Calculated properties

DFT-r2SCAN gives RbCrS2O8 [P-3] (+3.6% shear strain between [0001] and [1-100]) a net magnetic moment of 0.25 μB/atom. In the lab, unstrained RbCrS2O8 (P-3) shows a saturation moment per atom of 0.25 μB (powder, 1.8 K, magnetisation against field). DFT (LDA) gives cubic SnInAg [F-43m] (remark: without LO-TO splitting) a highest zone-center phonon frequency of 148 cm-1. SevenNet-l3i5 (machine-learned potential) predicts that AgCu2AsSe4 [I-42m] has a volume of 23.5 Å³/atom. DFT-r2SCAN predicts that cubic CoPTe [P213] has a volume of 16.5 Å³/atom. r²SCAN+rVV10 predicts that monoclinic Bi2Sb2Te3S3 [Pm] has a volume of 29.8 Å³/atom. GW (G0W0@r²SCAN) predicts that a freestanding sheet of PbFI has a theoretical band gap of 4.04 eV. OFR2 predicts that trigonal GaPbPt4Y2 [P-3m1] has a formation energy of -0.93 eV/atom. PBEsol+DMFT gives trigonal TiHfSe2Te2 [P-3m1] a largest lasting moment of a d shell in the paramagnet of 0.132 μB, a largest instantaneous moment of a d shell of 1.453 μB and a mass enhancement of the quasiparticles of 1.102. DFT-r2SCAN gives monoclinic Sc4Au4TeSe7 [Pm] (remark: doubtful: it includes the strain energy of another functional's geometry) a formation energy of -1.05 eV/atom. PET-OMat-S (machine-learned potential) predicts that cubic AgNiAs [F-43m] has a lowest optical phonon at the zone centre (negative if imaginary) of 135.8 cm⁻¹. DFT-HSE06 predicts that orthorhombic Li2RbBrCl2 [Immm] has a formation energy of -1.92 eV/atom. GFN1-xTB (tight binding) predicts that TaPd8 [I4/mmm] has an elastic constant C44 of 58.99 GPa, a Poisson's ratio (Hill average) of 0.372, a longitudinal speed of sound in a polycrystal of 4.241 km/s, a transverse speed of sound in a polycrystal of 1.914 km/s and an elastic Debye temperature of 259.8 K.